| Crystal | Symmetry | Case | Theory | Remark | Result | measured |
|---|---|---|---|---|---|---|
| Cr1 Mn2 O4 | C2/c, No. 15 | nitrogen incorporated on the oxygen sublattice (NO) (next to 2 Cr and 2 Mn), 1 of 16 replaced | r2SCAN | - | calculated widest gap near the Fermi level 0.648 eV; calculated gap between filled and empty levels 0.648 eV | - |
| ordered Sn0.5Si0.5O2 | Cmmm, No. 65 | boron incorporated on the silicon sublattice (BSi), 1 of 4 replaced | PBE | doubtful | calculated widest gap near the Fermi level 1.599 eV | - |
| ordered Ga0.75Al0.25P | Amm2, No. 38 | germanium incorporated on the phosphorus sublattice (GeP) (next to 4 Ga), 1 of 16 replaced | PBE | - | calculated widest gap near the Fermi level 1.038 eV; calculated gap between filled and empty levels 0.000 eV | - |
| Ge1 N4 Si2 | P2_1/m, No. 11 | - | HSE06@PBE | - | calculated widest gap near the Fermi level 5.097 eV; calculated gap between filled and empty levels 5.097 eV | - |
| ordered Na0.75Li0.25AlO2 | C2, No. 5 | neutral vacancy on the sodium sublattice (VNa) (site 2 of 2), 32-atom host supercell | HSE06 | - | calculated widest gap near the Fermi level 5.230 eV; calculated gap between filled and empty levels 0.139 eV; net spin moment of the cell 1 μB; largest spin moment on one atom 0.228 μB | - |
| ordered Sn0.5Ge0.5S0.5Te0.5 | R3m, No. 160 | selenium incorporated on the tellurium sublattice (SeTe), 1 of 7 replaced | PBE0 | - | calculated widest gap near the Fermi level 1.327 eV; calculated gap between filled and empty levels 1.327 eV | - |
| ordered Mg0.5Zn0.5SnO3 | R3, No. 146 | - | PBEsol+D3 | - | calculated widest gap near the Fermi level 1.763 eV; calculated gap between filled and empty levels 1.763 eV | - |
| cesium triiodide | Pnma, No. 62 | - | r2SCAN | - | calculated widest gap near the Fermi level 2.109 eV; calculated gap between filled and empty levels 2.109 eV | band gap = 1.79 eV (single crystal) |